We ran TPSS on K2NiF4-type Ca2GeO4 (uniaxial strain ∥ [110]: +1.5%) and found that its volume per atom is 12 Å³ per atom. Experimentally, unstrained Ca2GeO4 (Pnma) has a volume of 14.46 Å³/atom (295 K, diffraction).
We ran SG4 on V4W3 (space group R-3m) and found that its volume per atom is 14 Å³ per atom.